[r²SCAN+rVV10] Ca4Al6O12S (No. 217): bulk modulus = 97 GPa
[DFT (r2SCAN)] ScGe (No. 63): bulk modulus = 97 GPa
[DFT (r2SCAN)] Fe2Co3 (No. 139): bulk modulus = 202 GPa
[DFT (r2SCAN)] V3Co (No. 223): bulk modulus = 229 GPa
[DFT (r2SCAN)] SrLaBi (No. 139): bulk modulus = 35 GPa
[DFT (r2SCAN)] In3AsP2 (No. 9): bulk modulus = 65 GPa
[DFT (r2SCAN)] YMgAg (P-62m): bulk modulus = 62 GPa
[DFT (r2SCAN)] TiSn4O10 (No. 2): bulk modulus = 212 GPa
[DFT (r2SCAN)] Nd2Hf2O7 pyrochlore: bulk modulus = 181 GPa
[DFT (r2SCAN)] Mn2ZnC (No. 194): bulk modulus = 141 GPa
[DFT (r2SCAN)] MgCdTe2 (No. 115): bulk modulus = 39 GPa
[DFT (r2SCAN)] AgAlSiO4 (R3c): bulk modulus = 64 GPa
[r²SCAN+rVV10] rock-salt CaO: bulk modulus = 120 GPa; vs experimental value: bulk modulus 105.9 GPa (rocksalt)
[DFT (r2SCAN)] α-MnMoO4-type CrVO4 (No. 12): bulk modulus = 164 GPa; vs experimental value: CrVO4 (CrVO4-type, Cmcm): bulk modulus 63 GPa
[DFT (LDA)] A15 Nb3Al (No. 223): bulk modulus = 182 GPa; vs experimental value: bulk modulus 177 GPa (powder)
[DFT (r2SCAN)] Ba2PdSi3 (No. 69): bulk modulus = 62 GPa
[DFT (r2SCAN)] CrTi4N5 (No. 87): bulk modulus = 283 GPa
[DFT (r2SCAN)] MnTi3Se6 (No. 148): bulk modulus = 51 GPa
[r²SCAN+rVV10] Ca2Ir2Si (No. 15): bulk modulus = 109 GPa
[r²SCAN+rVV10] Sc4TiN5 (No. 139): bulk modulus = 230 GPa
[DFT (r2SCAN)] Ti4Ge3Si (No. 11): bulk modulus = 141 GPa
[DFT (r2SCAN)] CaLaCoNbO6 (No. 7): bulk modulus = 159 GPa
[r²SCAN+U] K6Co2O7 (No. 14): bulk modulus = 39 GPa
[DFT (r2SCAN)] Zn2PN3 (No. 36): bulk modulus = 195 GPa